According to PBEsol, ScCuS2 (space group P3m1) (remark: without LO-TO splitting) has a highest phonon wavenumber at q = 0 (without LO–TO splitting) of 372 1/cm. According to r²SCAN, AuPd2 (space group Immm) (cell parameters taken from AuAg2) has a mean distance to the closest neighbouring atom of 2.880 Å and a mean bond length between the Pd site and its 12 nearest neighbours of 2.906 Å. According to PBEsol, Mo5RuCuAl (space group Pmm2) has a DOS near EF (about ±0.2 eV) of 0.561 states/eV per atom, a VRH shear modulus G of 122.2 GPa, a Young's modulus E in the Hill approximation of 315.8 GPa, a Voigt-Reuss-Hill Poisson ratio ν_VRH of 0.292, a longitudinal wave velocity of the polycrystalline aggregate of 6.555 km s⁻¹ and a transverse acoustic velocity vT in polycrystalline form of 3.551 km s⁻¹. According to CHGNet 0.3.0 (machine-learned potential), In4N2PSb (space group P3m1) (remark: doubtful: it relaxed to a cell whose proportions differ from the given one's by over 8%) has a lowest optical-branch frequency at the BZ center (negative for an imaginary mode) of 14.83 1/cm. At the GFN1-xTB (tight binding) level, Pb5Se4Te (space group C2/m) (+0.75% uniaxial strain along [001]) shows a strain energy per atom of 0.246 meV per atom and a uniaxial stress (+ tensile, − compressive) of 0.399 GPa. According to MN15-L, MgNbOsGa (space group F-43m) has a directionally averaged hole effective mass (harmonic mean) of 0.465 mₑ. According to PBEsol+DMFT, Na3VS2Se2 (space group Cmm2) has a calculated band-gap energy of 1.73 eV. According to MACE-MPA-0 (machine-learned potential), LaMn2Ga2 (space group I4/mmm) (remark: not the ground state) has a mean atomic volume of 19.8 A^3/atom. At the PBEsol level, D03 Fe3Ga (space group Fm-3m) (+4.5% shear strain between [001] and [110]) shows a net spin moment of 1.47 Bohr magnetons per atom. According to r²SCAN, Ta8Al (space group I4/mmm) (+1% biaxial strain in the (001) plane) has a strain perpendicular to the (001) plane of -1.324 %. According to r2SCAN+D3(BJ)-ATM+SOC, Na2InGaTe4 (space group I-42m) has a formation energy of -0.67 eV/atom. At the GW (G₀W₀@r2SCAN) level, ordered Sr0.5Ca0.5O2 (space group C2/m) shows a calculated band-gap energy of 5.40 eV. According to r2SCAN+D3(BJ), In2HfN2 (space group R-3m) has a lowest optical-branch frequency at the BZ center (negative for an imaginary mode) of 20.75 1/cm. According to HSE06, AgBSe2 (space group I-42d) (remark: doubtful: it includes the strain energy of another functional's geometry) has a formation energy of -0.16 eV/atom. At the r²SCAN level, Cd3Nd (space group Fm-3m) (remark: not the ground state) shows a calculated band-gap energy of 0.00 eV. According to PET-OMAD-S (machine-learned potential), chalcopyrite-type ZnSiP2 (-1% (100) biaxial strain) has a mean atomic volume of 18.5 A^3/atom. According to PBEsol, Ga2Al2N3As (space group Pmm2) has a DOS near EF (about ±0.2 eV) of 0.126 states/eV per atom. According to PBEsol, Ba2Ac2O4IBr (space group Amm2) has a mean atomic volume of 25.4 A^3/atom. According to r²SCAN, Y3NiGa3Si2 (space group P-62m) has a phonon-induced electrical resistivity parallel to the basal plane at 300 K of 43.20 μΩ cm, a phonon resistivity ρph parallel to c at T = 300 K of 49.48 μΩ cm, an e-ph coupling constant of 0.513 and an electron mean free path at 300 K of 5.239 nm. At the LDA level, In4Al2NSb2As3 (space group Pm) (remark: doubtful: it includes the strain energy of another functional's geometry) shows an enthalpy of mixing ΔH_mix from the Pm end members In4Al2NSb5 and In4Al2NAs5 of 16.89 meV per atom. At the PBEsol+DMFT level, HfVCS (space group P-6m2) (cell parameters taken from HfNbCS) shows a long-time d-shell moment in the paramagnet (maximum over sites) of 0.578 Bohr magnetons, a largest instantaneous d-electron local moment of 1.934 Bohr magnetons and a quasiparticle mass enhancement of 1.522. Experiment gives Ag2SnTe3 (phase not stated) a band gap of 0.08 eV (electrical). According to r²SCAN, Ag2SnTe3 (space group Cmc2_1) has a calculated band-gap energy of 0.24 eV. At the LDA level, CaF2-type NiSi2 (+2% (001) biaxial strain) shows a ρλ figure of merit for basal-plane transport of 11.87 10⁻¹⁶ Ω m², a c-axis resistivity scaling figure of merit (ρ0λ) of 13.88 10⁻¹⁶ Ω m², a strain energy per atom of 4.826 meV per atom and an average in-plane normal stress (+ tensile, − compressive) of 2.781 GPa. According to PBEsol, BaIrSiO6 (space group P312) (-2% uniaxial deformation along [11-20]) (remark: doubtful) has a lowest optical-branch frequency at the BZ center (negative for an imaginary mode) of 80.82 1/cm. According to GFN1-xTB (tight binding), InAl2P3 (space group I-4m2) (+1% (001) biaxial strain) has a strain energy per atom of 1.237 meV per atom and an average in-plane normal stress (+ tensile, − compressive) of 0.848 GPa. At the PBEsol level, HgZn2STe2 (space group I-4m2) shows a mean atomic volume of 26.7 A^3/atom. At the PBEsol level, Ba2MgCu (space group R3m) (cell parameters taken from Ba2MgPd) shows a phonon-induced electrical resistivity parallel to the basal plane at 300 K of 41.18 μΩ cm, a phonon resistivity ρph parallel to c at T = 300 K of 84.94 μΩ cm, an e-ph coupling constant of 0.439 and an electron mean free path at 300 K of 4.442 nm. At the PET-OMAD-S (machine-learned potential) level, Bi2O2Te (space group I4/mmm) shows a bulk elastic modulus of 78 GPa. According to BEEF-vdW, SrMg2In2 (space group I4/mmm) has a calculated band-gap energy of 0.00 eV. According to LDA (VWN), Sc3Ni2Zn (space group P4/mmm) has a DOS near EF (about ±0.2 eV) of 0.725 states/eV per atom. Measurements on MnCdTe2 (alloy, F-43m) find a band gap of 2.2 eV (293 K, optical absorption edge). According to HSE06, MnCdTe2 (space group P-4m2) has a calculated band-gap energy of 1.60 eV. At the PBEsol level, TaRuP (space group F-43m) shows a directionally averaged hole effective mass (harmonic mean) of 0.626 mₑ, a VRH shear modulus G of 71.37 GPa, a Young's modulus E in the Hill approximation of 193.6 GPa, an elastic constant C11 of 291.8 GPa and an elastic constant C12 of 191.6 GPa.